Calculated properties

[optB88-vdW] NbZrSn2O8 (space group No. 115), cell parameters taken from NbZrTi2O8 (remark: doubtful): DOS within ~0.4 eV of EF = 0.243 states/eV per atom
[rev-vdW-DF2] Sn2HfS5Se (space group No. 156): ΔEf = -0.9 eV/atom
[PBE0] cubic ScF3: calculated lowest direct bandgap = 10.11 eV
[DFT-PBEsol] ordered Hf0.5Ti0.5O2 (space group No. 12), +2.4% equibiaxial strain in (001) (remark: doubtful): strain energy per atom = 12.60 meV/atom
[DFT-r2SCAN] MgO, -1.5% equibiaxial strain in (111): static relative permittivity = 9 [measured: unstrained MgO (cubic, Fm-3m): static permittivity 9.6]
[DFT-PBEsol] LuSbAs (space group C2): V/N = 23 Å³/atom
[DFT-PBEsol] Cd2HgF6 (space group No. 71): ΔEf = -2.2 eV/atom
[DFT-HSE06] Cs3LaBr6 (space group No. 225): calculated lowest direct bandgap = 5.101 eV
[DFT (LDA)] SrFeO2 (space group No. 123), alternating spin-up and spin-down (001) planes: DOS within ~0.4 eV of EF = 0.565 states/eV per atom, maximum site-projected spin moment = 2.097 μB, relative energy vs. the run started from ferromagnetic order = 94.09 meV per Fe atom [measured: SrFeO2 (P4/mmm): ordered moment 3.6 μB (for Fe, at 10 K, by neutron diffraction, on a powder)]
[MACE-MPA-0 (machine-learned potential)] SrPBr (space group No. 107): ΔEf = -0.9 eV/atom
[PET-MAD-S 1.6 (machine-learned potential)] CsTlHfF6 (space group P3m1): compression modulus = 26 GPa
[PBE+D3] AlN (space group Fm-3m), +1% uniaxial strain along [111] (remark: without LO-TO splitting): highest optical phonon frequency at Γ = 454 cm⁻¹ [measured: AlN (F-43m): highest zone-centre phonon 646 cm⁻¹ (film, infrared spectroscopic ellipsometry)]
[DFT-PBE] HfZr2Ti3N6 (space group No. 156), +1% equibiaxial strain in (11-20): cell length a = 3.152 Å, c-axis lattice parameter = 15.42 Å, volumetric mass density = 7.428 g/cc, mean NN distance = 2.194 Å, minimum first-shell coordination distance d_min of Hf = 2.228 Å, maximum first-shell bond length around hafnium = 2.244 Å
[DFT-PBEsol] Mn2HgSn (space group Pmmm) (remark: not the ground state): DOS within ~0.2 eV of EF = 0.823 states/eV per atom, average vF = 3.234 10⁵ m/s, spin polarization near EF = -45.30 %, maximum site-projected spin moment = 3.438 μB
[DFT-PBEsol] ordered In0.5Al1.5O3 (space group No. 146): V/N = 9 Å³/atom
[r²SCAN+D3(BJ)] InTe (space group Fm-3m): V/N = 29 Å³/atom [measured: volume 29.22 Å³/atom (diffraction)]
[mBJ] Ag2PbGeTe4 (space group No. 40): me* = 1.29 m₀
[GW (G0W0 from PBE)] ordered In0.5Ga0.25Al0.25P (space group No. 115), +1% (001) biaxial strain, out-of-plane dimension fixed: calculated bandgap energy = 1.8 eV [measured: unstrained In0.5Ga0.25Al0.25P (alloy, F-43m): band gap 2.25 eV (disordered alloy, at direct-indirect crossover composition)]
[DFT-PBEsol] ordered NaMnAs0.5P0.5 (space group No. 99) (remark: not the ground state): DOS within ~0.2 eV of EF = 0.572 states/eV per atom, spin polarization near EF = -8.75 %, maximum site-projected spin moment = 1.558 μB
[DFT-PBEsol] ordered Mg0.25Cd0.5Zn0.25S (space group No. 160): ΔEf = -0.8 eV/atom
[LAK] Mg2TiGeO6 (space group No. 146): me* = 1.56 m₀
[PBE+D4] GaS (space group No. 194), relaxed from the NiAs structure type: V/N = 18 Å³/atom
[optB86b-vdW] Ni: C12 = 170.0 GPa, C44 = 135.1 GPa, maximum site-projected spin moment = 0.589 μB [measured: C12 147.3 GPa (fcc), C44 125 GPa (fcc), ordered moment 0.6 μB (for Ni, reduced to saturation at 0 K)]
[GW (G0W0 from PBE)] InAl2N3 (space group No. 156): calculated bandgap energy = 2.1 eV